Simulation summary

TM gives NbW₆Al (P4/mmm, tetragonal) (under biaxial strain of +0.8% in the (001) plane) a theoretical E_g of 0.00 eV.

r2SCAN+rVV10 gives Ga₄BN₄As (R3m, rhombohedral) (under 1 GPa pressure) a theoretical E_g of 0.00 eV.

DFT (r2SCAN) gives BeCu₄S₅ (R3m, rhombohedral) (under biaxial strain of +0.5% in the (112̄0) plane) a theoretical E_g of 0.00 eV.

HSE12s predicts that CdGeTeO₆ (P312, trigonal) has a theoretical E_g of 4.25 eV.

DFT (r2SCAN) predicts that TaWCo6 (I4mm) has a theoretical E_g of 0.00 eV.

HSE06+D3(BJ) gives 2H-VS₂ (remark: doubtful) a theoretical E_g of 0.65 eV.

hybrid DFT (HSE06) predicts that As2O3 (P-421c) has a theoretical E_g of 4.25 eV. Experimentally, As2O3 (phase not stated) has a band gap of 4.0 eV.

r2SCAN+rVV10 gives ThFe₂Si₂ (I4/mmm, tetragonal) (-2.4% strain applied along the [100] axis) a theoretical E_g of 0.00 eV.

PBEsol+SOC gives Sc₄RhCu₃ (P4/mmm, tetragonal) a theoretical E_g of 0.00 eV.

hybrid DFT (HSE06) gives W₃Co₂Al₃ (P6̄2m, hexagonal) (under biaxial strain of +2.4% in the (112̄0) plane) a theoretical E_g of 0.00 eV.

rVV10 gives C₁₈H₈N₄Te₂ (C2/m, monoclinic) (under biaxial strain of -2% in the (001) plane) a theoretical E_g of 0.00 eV.

DFT (PBEsol) gives pyrochlore In₂Ge₂O₇ a theoretical E_g of 1.31 eV. Experiment gives In2Ge2O7 (C2/m) a band gap of 4.43 eV.

HSEsol predicts that Sn₂Te₃ (R3̄m, rhombohedral) has a theoretical E_g of 0.00 eV.

DFT (r2SCAN) predicts that ordered chalcopyrite ZnSnP₂ has a theoretical E_g of 1.27 eV. Experiment gives ZnSnP2 (I-42d) a band gap of 1.69 eV (295 K, band-to-band photoluminescence).

hybrid DFT (HSE06) gives Ti₄VIn₃ (I4/mmm, tetragonal) (+3% strain applied along the [100] axis) a theoretical E_g of 0.00 eV.

DFT (r2SCAN) gives K₂PbCl₄ (C2/m, monoclinic) a theoretical E_g of 3.89 eV.

HSE06+D3(BJ) gives SnAu2Cl8 (P-1) a theoretical E_g of 1.31 eV.

DFT (LDA) predicts that BiBr₃ (R3̄, rhombohedral) has a theoretical E_g of 2.54 eV.

PBEsol+SOC predicts that ZrFeZn5 (P4/mmm) has a theoretical E_g of 0.00 eV.

LAK predicts that ScRuCuSn (F-43m) has a theoretical E_g of 0.00 eV.

rev-vdW-DF2 predicts that Bi₄As₂Se₃ (P3̄m1, trigonal) (remark: doubtful: the gap is so narrow that the bands may be crossed or inverted) has a theoretical E_g of 0.08 eV.

r2SCANh predicts that C₁₀H₁₂N₂O₈S₂ (P1̄, triclinic) has a theoretical E_g of 4.86 eV.

HISS gives V₇Co (Im3̄m, cubic) a theoretical E_g of 0.00 eV.

DFT (r2SCAN) predicts that Cu2RhCo4Ni (P4/mmm) has a theoretical E_g of 0.00 eV.

DSH gives SrMgZnF₆ (P312, trigonal) (under biaxial strain of -1% in the (0001) plane) a theoretical E_g of 11.90 eV.

DFT (PBEsol) gives LiHfRhGe (F4̄3m, cubic) a theoretical E_g of 1.60 eV.

rSCAN predicts that Ba₃SrGe₂O₆ (P3̄m1, trigonal) (under biaxial strain of +1% in the (101̄0) plane) has a theoretical E_g of 2.51 eV.

DFT (r2SCAN) predicts that AgCu4PtSn2 (Pmm2) (on the lattice of AgCu4NiSn2) has a theoretical E_g of 0.00 eV.

DFT (r2SCAN) gives Fe₂GaC (P6₃/mmc, hexagonal) (remark: not the ground state) a theoretical E_g of 0.00 eV.

BLYP predicts that V₂WFe (Fm3̄m, cubic) has a theoretical E_g of 0.00 eV.

DFT (PBEsol) predicts that TaB (Pnma, orthorhombic) has a theoretical E_g of 0.00 eV. Experimentally, TaB (Cmcm) has a band gap of 0 eV (a metal, no gap).

hybrid DFT (HSE06) gives Ca₂ScRuO₆ (C2/m, monoclinic) a theoretical E_g of 1.97 eV.